Crystal	Space group	Case	Method	Remark	Result	experiment
trigonal PtCrSb2	P-3m1, #164	-	MACE-MPA-0 (machine-learned potential)	-	bulk modulus 87 GPa	-
B1 rubidium hydride	-	(110) slab, film thickness 8.4 Å	PBE+D4	-	ionization energy 3.11 eV	-
wurtzite aluminum phosphide	-	(10-10) slab, film thickness 10.1 Å	r²SCAN	doubtful: it includes the strain energy of another functional's geometry	γ_surf 0.92 J m⁻²	-
B1 aluminum nitride	-	(110) slab, film thickness 10.1 Å	MEAM (force field)	-	γ_surf 2.70 J m⁻²	-
CuPt-ordered In2PAs	R3m, #160	(11-20) slab, film thickness 10.6 Å	r²SCAN	-	calculated direct gap Eg,dir 1.254 eV	-
monoclinic La3LuO6	Cm, #8	(010) slab, film thickness 3.8 Å	LDA	-	γ_surf 1.01 J m⁻²	-
BiSb	R3m	(11-20) surface, 6.7 Å film	HSE06	doubtful: the step to a band edge, which was taken from another method's bands, may not hold here	calculated direct gap Eg,dir 0.587 eV	-
C40 chromium disilicide	P6222, #180	(0001) slab, film thickness 6.3 Å	LAK	doubtful: it includes the strain energy of another functional's geometry	γ_surf 1.92 J m⁻²	-
wurtzite aluminum arsenide	P63mc, #186	(11-20) slab, film thickness 12.0 Å	PBEsol	-	γ_surf 0.74 J m⁻²	-
PtNiZn2	-	(110) film, about 9 Å thick ({101} on the underlying tetragonal axes)	r²SCAN	-	WF 4.92 eV	-
ScGaY2N4	Pm	-	r²SCAN	-	CBM effective mass 0.39 m_e	-
tetragonal Nb2WMo2	I4/mmm, #139	(101) slab, film thickness 6.3 Å	PBE	-	WF 3.63 eV	-
orthorhombic Sn2SSe	Pmn21, #31	-	HSEsol	-	calculated maximum gap around the Fermi energy 1.143 eV; calculated energy separation between the highest filled and lowest empty states 1.143 eV	-
monoclinic Sc2TiSiO7	Cm, #8	-	MACE-MPA-0 (machine-learned potential)	-	modulus of rigidity (Hill average) 58.26 GPa; polycrystalline Young's modulus (Hill) 153.2 GPa; Poisson's ratio (Voigt–Reuss–Hill average) 0.314; longitudinal sound velocity vl (polycrystalline) 8.057 km/s; polycrystalline transverse sound velocity 4.193 km/s; Debye characteristic temperature from elastic data 599.4 K	-
Cd2SSe	Pm	As substituting for Se (site 2 of 4), 1 in 8	r²SCAN	-	calculated maximum gap around the Fermi energy 0.866 eV; calculated energy separation between the highest filled and lowest empty states 0.000 eV	-
rhombohedral Sn3GeSi4C8	R3m, #160	-	AM05	doubtful: it includes the strain energy of another functional's geometry	E_f 0.34 eV/atom	-
hexagonal Au2InGa2	P63/mmc, #194	(0001) slab, film thickness 13.2 Å	PBE	-	⟨dNN⟩ 2.661 Å; vertical distance between the film's topmost and bottommost nuclei 10.95 Å; shortest nearest-neighbor distance 2.582 Å	-
wurtzite CdTe	P63mc	(10-10) surface, 16.2 Å film	HSE06@PBE	-	electron affinity (EA) 4.02 eV	CdTe (F-43m): electron affinity = 4.28 eV
cubic Rb2KAsF6	Fm-3m, #225	-	SCAN	doubtful: it includes the strain energy of another functional's geometry	E_f -2.70 eV/atom	-
rhombohedral NiPt	R-3m, #166	(11-20) slab, film thickness 8.0 Å	PBE	-	magnetic moment 0.56 Bohr magnetons per atom	-
monoclinic In2GaAlO6	Cm, #8	neutral oxygen vacancy (V_O) (site 1 of 6), calculated in a cell of 30 atoms	PBEsol	-	greatest distance moved by any host atom 0.846 Å	-
monoclinic Hf2VC3	P2/m, #10	substitutional scandium impurity at the hafnium site (Sc_Hf) (site 2 of 3), Sc doping level: 25%	LDA	-	mean density of states in a window of roughly ±0.4 eV centred on EF 0.300 states/eV per atom	-
orthorhombic SnGeO4	Cmmm, #65	(010) slab, film thickness 13.1 Å	SevenNet-0 (machine-learned potential)	-	γ_surf 0.92 J m⁻²	-
α-beryllium chloride	-	-	HSE06@PBE	-	calculated electronic band gap 7.93 eV	-